First-principles data

AlMnRuZr in F-43m, no. 216 ([001] axis strained uniaxially by +1.6%) was studied in OFR2, where its density of states within about 0.2 eV of the Fermi level equals 0.892 states/eV per atom, its mean Fermi velocity equals 1.740 10⁵ m/s, its spin polarisation near the Fermi level equals -89.70 % and its largest spin moment on one atom equals 2.137 μB. Within DFT-r2SCAN, Ge4Lu3Sc in Cm, no. 8 ((010) plane strained biaxially by +2%) is found to have a density of states within about 0.2 eV of the Fermi level of 0.411 states/eV per atom and a mean in-plane stress, positive in tension of 3.734 GPa. Within DFT (LDA), Mn3Si in Pm-3m, no. 221 is found to have a density of states within about 0.2 eV of the Fermi level of 1.128 states/eV per atom, a mean Fermi velocity of 2.296 10⁵ m/s, a spin polarisation near the Fermi level of 47.90 % and a largest spin moment on one atom of 1.405 μB. When Mn3Si (Fm-3m) is measured, the ordered moment is 0.19 μB (single crystal, for Mn, single-crystal neutron diffraction). PbPd5Sn in P4/mmm, no. 123 was studied in DFT-PBEsol, where its density of states within about 0.2 eV of the Fermi level equals 0.240 states/eV per atom. CrN4Ti4 in I4/m, no. 87 was studied in DFT-PBEsol, where its density of states within about 0.2 eV of the Fermi level equals 0.339 states/eV per atom, its spin polarisation near the Fermi level equals -20.24 %, its shear modulus (Hill average) equals 174.1 GPa, its Young's modulus (Hill average) equals 424.7 GPa, its elastic constant C11 equals 496.1 GPa and its elastic constant C12 equals 157.8 GPa. Within DFT-PBEsol, As2HfSn2Zr in P4mm, no. 99 is found to have a density of states within about 0.2 eV of the Fermi level of 0.418 states/eV per atom. Within r2SCAN+SOC, CoNiSi2Zr2 in C2/m, no. 12 ([100] axis strained uniaxially by +0.75%) is found to have a density of states within about 0.2 eV of the Fermi level of 0.543 states/eV per atom. Within DFT-PBEsol, Ni2In-type MnNiSi (under an applied pressure of 6 GPa) is found to have a density of states within about 0.2 eV of the Fermi level of 0.656 states/eV per atom, a spin polarisation near the Fermi level of -13.60 %, a largest spin moment on one atom of 2.146 μB, a magnetocrystalline anisotropy (positive for an easy axis) of 0.006 meV/atom, a magnetocrystalline anisotropy per volume (positive for an easy axis) of 0.092 MJ/m³ and an orbital moment of the most magnetic element of 0.013 μB. Within optPBE-vdW, GaInSe2 in P4/mmm, no. 123 is found to have a density of states within about 0.2 eV of the Fermi level of 0.440 states/eV per atom, a mean Fermi velocity of 7.436 10⁵ m/s, a shear modulus (Hill average) of 17.01 GPa, a Young's modulus (Hill average) of 45.77 GPa, an elastic constant C11 of 68.54 GPa and an elastic constant C12 of 33.01 GPa. Within DFT (LDA), Pb2SnTe4Zn in P4/mmm, no. 123 is found to have a density of states within about 0.2 eV of the Fermi level of 0.230 states/eV per atom. Cd4SSe2Te in P4/mmm (at 1.5 GPa) was studied in DFT-HSE06, where its density of states within about 0.2 eV of the Fermi level equals 0.058 states/eV per atom. Sb4Ta3 in I4/mmm, no. 139 was studied in MS-B86bl, where its density of states within about 0.2 eV of the Fermi level equals 0.438 states/eV per atom.